Q: What does PBEsol give for MoNi3 [Pm-3n]?
A: The lowest optical phonon frequency at Γ (imaginary shown as negative) is 106.4 cm-1.

Task: estimate the SevenNet-l3i5 (machine-learned potential) result for GaAlB3N5 [R3m].
Answer: bulk elastic modulus 266 GPa

Task: estimate the r2SCAN result for V4Mn5Os [Cmmm] (remark: doubtful).
Answer: heat of formation -0.19 eV/atom

Q: What does r2SCAN give for AgInTe2 [R3m]?
A: The bulk elastic modulus is 39 GPa.
Experimentally, AgInTe2 (I-42d) has a bulk modulus of 34.01 GPa (powder).

Task: estimate the HSEsol result for Hf3TaV2 [P4mm].
Answer: calculated band gap 0.00 eV

Task: estimate the r2SCAN+D3(BJ) result for Sc2In2Se5S [Cm].
Answer: electron effective mass m* 0.21 m_e

Q: What does vdW-DF2 give for HgHfO3 [R-3c]?
A: The electron effective mass m* is 0.36 m_e.

Task: estimate the HSE03 result for V2Pd5Pt [I4/mmm] (remark: not the ground state).
Answer: lowest optical phonon frequency at Γ (imaginary shown as negative) 54.32 cm-1

Q: What does r2SCAN give for FeTaTe3 [P2_1/m]?
A: The electronic density of states near the Fermi level (within about 0.4 eV) is 0.510 states/eV per atom, the spin polarization ratio near the Fermi energy is -35.41 % and the largest on-site spin moment is 2.692 μ_B.

Task: estimate the PBEsol result for ordered NaMgAs0.5Sb0.5 [P4mm] (remark: doubtful).
Answer: orientationally averaged electronic relative permittivity ε_r,∞ 9.127, orientation-averaged phonon thermal conductivity at 300 K 1.556 W/m·K, κ_L perpendicular to c at 300 K 1.812 W/m·K, c-axis lattice thermal conductivity at 300 K 1.046 W/m·K, isotropic average of the lattice thermal conductivity tensor at 300 K in the absence of isotopic disorder 1.581 W/m·K and static refractive index n(0) averaged over directions 3.021

Task: estimate the LDA result for In2AlAs2Sb [P3m1].
Answer: lowest optical phonon frequency at Γ (imaginary shown as negative) 35.32 cm-1

Task: estimate the HSE06 result for ordered MgSn2S2.5Se0.5 [Pmm2] (on the lattice of Mg2Pb4S5Se).
Answer: calculated minimum direct energy gap 1.069 eV

Q: What does vdW-DF-C09 give for ordered CuGaS1.5Se0.5 [Cm] (remark: doubtful: the gap is so narrow that the bands may be inverted)?
A: The hole effective mass (harmonic mean over directions) is 0.563 m_e.

Task: estimate the SevenNet-0 (machine-learned potential) result for ordered CrTe0.75Se1.25 [R3].
Answer: heat of formation -0.34 eV/atom

Task: estimate the HSE06+D3(BJ) result for VSe2 [R3m].
Answer: magnetization M 0.33 μB per atom

Task: estimate the PET-OMAD-S+D3(BJ) (machine-learned potential) result for K2MgTe2 [Ibam].
Answer: heat of formation -1.02 eV/atom

Task: estimate the r2SCAN result for TaAg2Al3 [P4mm].
Answer: lattice parameter along the a axis 2.808 Å, c-axis length 12.57 Å, ρ_calc 8.004 g cm⁻³ and mean distance to the closest neighbouring atom 2.808 Å

Task: estimate the BEEF-vdW result for AgHg2GaTe4 [I-42m] (-2.4% biaxial strain in the (001) plane).
Answer: average volume per atom 34.8 A^3/atom

Task: estimate the r2SCAN result for Ca4PSbBr2 [P2/m].
Answer: heat of formation -1.73 eV/atom

Q: What does MS0 give for ordered GaP0.6Sb0.4 [R3m]?
A: The heat of formation is -0.23 eV/atom.

Q: What does LAK give for LaHBrI [R3m]?
A: The electron effective mass m* is 1.28 m_e.

Q: What does PBEsol give for Hf2GaBi3 [P-4m2]?
A: The heat of formation is -0.23 eV/atom.

Task: estimate the SevenNet-0 (machine-learned potential) result for Cs3SeO4F [P-43m].
Answer: heat of formation -1.70 eV/atom

Task: estimate the PBEsol result for YRhAuIn [Pmmm].
Answer: Poisson's ratio (Hill) 0.376, longitudinal wave velocity of the polycrystalline aggregate 3.878 km/s, polycrystalline transverse sound velocity 1.731 km/s and θ_D^el 217.4 K